Calculated properties

[MS-PBEl] Ba2MgIn3 (Cm): calculated Eg = 0.00 eV
[r2SCAN+SOC] Ti2NbSn (Ama2), on the lattice of Ti2VSn (remark: doubtful: the average over energy may be far from the value at the Fermi level itself, and can even change the other way): N(E) within ~0.2 eV of EF = 1.304 states/eV per atom
[SevenNet-l3i5 (machine-learned potential)] Mg2Si2PSb2As (C2): heat of formation = -0.16 eV per atom
[WC] Mg3SrO4 (Cmmm): calculated Eg = 3.19 eV
[SG4] ZrAgGa2 (P4/mmm), at 1.5 GPa: average volume per atom = 16.9 Å³ per atom
[DFT (PBEsol)] La2Zn2I (P-6m2): bulk modulus = 52 GPa
[DFT (PBEsol)] ScAgSe2 (P-3m1): lowest zone-center optical phonon frequency (negative if imaginary) = 63.37 1/cm, isotropic average of the lattice thermal conductivity tensor at 300 K = 1.231 W/mK, phonon thermal conductivity κph in the plane normal to c at 300 K = 1.354 W/mK, lattice thermal conductivity κL along c at 300 K = 0.984 W/mK, isotropic average of the lattice thermal conductivity tensor at 300 K in the absence of isotopic disorder = 1.233 W/mK
[DFT (PBEsol)] In2Al4P3As3 (P3m1), biaxial ε∥ = -1%, (0001) plane: strain energy Es = 2.259 meV atom⁻¹, average of the two in-plane principal stresses (tension taken as positive) = -1.576 GPa
[PBEsol on HSE06 bands+SOC] NaSnAs (P3m1): electron mobility averaged over all directions at 300 K = 252.7 cm² V⁻¹ s⁻¹, in-plane (basal) electron mobility at 300 K = 286.9 cm² V⁻¹ s⁻¹, c-axis electron mobility μn (300 K) = 184.2 cm² V⁻¹ s⁻¹, one-third of the trace of the hole mobility tensor at 300 K = 51.36 cm² V⁻¹ s⁻¹, 300 K ab-plane hole mobility μh = 10.37 cm² V⁻¹ s⁻¹, c-axis μp at 300 K = 133.3 cm² V⁻¹ s⁻¹
[BEEF-vdW] Ni5GeAs (P4/mmm): N(E) within ~0.2 eV of EF = 0.637 states/eV per atom
[PET-OMat-S (machine-learned potential)] PbSi3CGe3 (R3m): average volume per atom = 21.2 Å³ per atom
[HSEsol] BaZrS3 (C2/m): calculated min. direct gap = 0.963 eV [lab value: BaZrS3 (distorted perovskite, Pnma): band gap 1.81 eV (ceramic, 300 K, photoluminescence)]
[HSE06 hybrid DFT] ZrAu5Sb (P4/mmm): average volume per atom = 20.5 Å³ per atom
[DFT (PBEsol)] CaMg3Se4 (Cm), uniaxially strained by -3.6% along [010] (remark: without LO-TO splitting): highest phonon wavenumber at q = 0 (without LO–TO splitting) = 305 1/cm
[evGW0@r2SCAN] Mg4SeTe3 (R3m), (0001) biaxial strain, ε∥ = -2.4%, ε⊥ = 0: calculated min. direct gap = 3.691 eV
[r2SCAN meta-GGA] Au6InSn (Fm-3m): crystal density = 15.71 g/cm^3, avg. NN distance rNN = 2.980 Å, lattice constant a = 8.428 Å, mean distance d_avg of the 12 nearest atoms from the Au site = 2.980 Å
[BEEF-vdW] CuInSn (P4/nmm) (remark: without LO-TO splitting): highest phonon wavenumber at q = 0 (without LO–TO splitting) = 146 1/cm
[r2SCAN meta-GGA] MgCd4Se5 (I-4m2): calculated Eg = 1.37 eV
[DFT-LDA] Cd2Al2S2Se3 (P-3m1): arithmetic mean of the Voigt and Reuss shear moduli = 20.59 GPa, Hill-averaged Young's modulus = 53.20 GPa, C11 = 96.87 GPa, C12 = 39.64 GPa, C13 = 20.21 GPa
[DFT (PBEsol)] GaAl2N3 (P-3m1) (remark: without LO-TO splitting): highest phonon wavenumber at q = 0 (without LO–TO splitting) = 762 1/cm
[HSE06 hybrid DFT] InGa2AlN2As2 (Pm), at 4 GPa: average volume per atom = 16.7 Å³ per atom
[HSE06 hybrid DFT] TiNb2Al2 (P4/mbm): heat of formation = -0.36 eV per atom
[SevenNet-l3i5 (machine-learned potential)] SrSnSb2O8 (C2/m): arithmetic mean of the Voigt and Reuss shear moduli = 23.47 GPa, Hill-averaged Young's modulus = 57.87 GPa, ν_VRH = 0.233, vL (polycrystal) = 3.721 km/s, transverse elastic wave velocity in the polycrystal = 2.196 km/s, elastic Debye temperature θD = 285.0 K
[r2SCAN meta-GGA] Ni2In3 (P-3m1): lattice constant a = 4.380 Å, c = 5.296 Å, crystal density = 8.717 g/cm^3, avg. NN distance rNN = 2.623 Å [lab value: a = 4.39, c = 5.3 Å (δ', D5_13)]